YNi2Ga3 (P6/mmm): calculated and measured properties

Lattice constant c. Calculations give 3.832 Å with DFT-PBE. In the lab it is 4.143 Å (polycrystal, X-ray powder diffraction).

Lattice constant a. Calculations give 9.355 Å with DFT-PBE. Experiment gives 8.778 Å (polycrystal, X-ray powder diffraction).